{"formula": "Ba₂Ag₂C₃S₃", "sg": "R3̄m, #166", "xc": "r2SCAN+rVV10", "magnetic moment per atom [μ_B/atom]": 0.00}
{"formula": "AgFeF₄", "sg": "R3̄, #148", "xc": "r2SCAN", "formation energy from the elements [eV atom⁻¹]": -2.08}
{"formula": "CoO₂", "sg": "Pnma, #62", "xc": "r2SCAN", "calculated bandgap [eV]": 0.00}
{"formula": "Mo9H11", "sg": "R-3m", "xc": "r2SCAN", "elastic shear modulus [GPa]": 141, "modulus of elasticity in tension [GPa]": 357}
{"formula": "Ca(OH)₂", "sg": "Pmn2₁, #31", "xc": "r2SCAN+rVV10", "formation energy from the elements [eV atom⁻¹]": -2.02, "experiment": "Ca(OH)2 (trigonal, P-3m1): formation enthalpy = -985 kJ/mol"}
{"formula": "RaZn₂Si₂", "sg": "I4/mmm, #139", "xc": "r2SCAN", "formation energy from the elements [eV atom⁻¹]": -0.24}
{"formula": "Ba3Zn2As4", "sg": "C2/m", "xc": "r2SCAN+rVV10", "volume per atom [Å³ per atom]": 27.6, "experiment": "volume = 28.08 Å³/atom (296 K, diffraction)"}
{"formula": "HB₃O₄", "sg": "I2₁2₁2₁, #24", "xc": "r2SCAN", "magnetic moment per atom [μ_B/atom]": 0.00}
{"formula": "KFe2SbO5", "sg": "P2/c", "xc": "r2SCAN+U", "calculated bandgap [eV]": 2.69}
{"formula": "NiMn₂OsO₆", "sg": "P2₁/c, #14", "xc": "r2SCAN+U", "volume per atom [Å³ per atom]": 10.4}
{"formula": "Li2Mg4NiMnO8", "sg": "C2/m", "xc": "r2SCAN+rVV10", "density ρ [g/cm³]": 4.23, "ΔE vs. competing phases [meV/atom]": 107, "E_coh [eV atom⁻¹]": 5.03}
{"formula": "MgCoO₂", "sg": "P2₁/m, #11", "xc": "PBEsol+DMFT at 600 K", "magnetic-ion share of the DOS at whichever edge of that gap has the smaller share [%]": 86}
{"formula": "Cs5I4Br", "sg": "P4/m", "xc": "r2SCAN+rVV10", "density ρ [g/cm³]": 4.61, "ΔE vs. competing phases [meV/atom]": 6, "E_coh [eV atom⁻¹]": 2.97}
{"formula": "CdCrO₃(SO₄)", "sg": "P2₁, #4", "xc": "LDA", "volume per atom [Å³ per atom]": 15.4}
{"formula": "Ir6Ga2B", "sg": "Fm-3m", "xc": "PBE", "magnetic moment per atom [μ_B/atom]": 0.00}
{"formula": "CsCuHg2I6", "sg": "P21", "xc": "r2SCAN+rVV10", "calculated bandgap [eV]": 1.15}